Simulation summary

Task: estimate the TM result for a (10-10)-oriented surface of AlAg2Y3 (#164) (film 4.4 angstroms in thickness).
Answer: DOS within ~0.2 eV of EF 1.211 states/eV per atom

Q: What does optB86b-vdW+SOC give for Co3Al4 (R-3m)?
A: The DOS within ~0.2 eV of EF is 0.700 states/eV per atom.

Task: estimate the DFT (PBEsol) result for a (010)-oriented surface of barium vanadium trisulfide (#36) (film 17.1 angstroms in thickness).
Answer: net magnetic moment μ 0.09 μB/atom

Task: estimate the HSE06 hybrid DFT result for a (110)-oriented surface of cubic AlNaCs2F6 (film 6.1 angstroms in thickness).
Answer: electron affinity χ 1.33 eV

Q: What does rev-vdW-DF2 give for diantimony triselenide (#164)?
A: The mean atomic volume is 27.8 Å³/atom.
Measurements on Sb2Se3 (Pnma) find a volume of 27.09 Å³/atom (diffraction).

Task: estimate the r2SCAN+rVV10 result for a (0001)-oriented surface of Rh2Sc3 (#164) (film 11.0 angstroms in thickness).
Answer: work function 2.93 eV

Task: estimate the r2SCAN+D4 result for a (010)-oriented surface of Hg3Cd2STe4 (#8) (film 9.0 angstroms in thickness).
Answer: electron affinity χ 4.12 eV

Task: estimate the MS1 result for a (110)-oriented film of Pt5Rh4 (≈12-Å-thick layer, film plane {100} in the underlying cubic frame).
Answer: work function 5.51 eV

Q: What does r2SCAN meta-GGA give for Au12Ge (#204)?
A: The DOS within ~0.4 eV of EF is 0.321 states/eV per atom.

Task: estimate the r2SCAN meta-GGA result for a (100) film of Ca3Mg2Zn2 (about 11 Å thick (on the ordered crystal's own axes), with Cd for the outermost Mg).
Answer: work function 3.26 eV

Q: What does r2SCAN+D3(BJ) give for a (001)-oriented surface of LaCaSi2 (#63) (film 16.4 angstroms in thickness)?
A: The work function is 3.71 eV.

Task: estimate the HSE06+D3(BJ) result for NbFeSe2 (P21/c).
Answer: maximum local spin moment 2.943 μB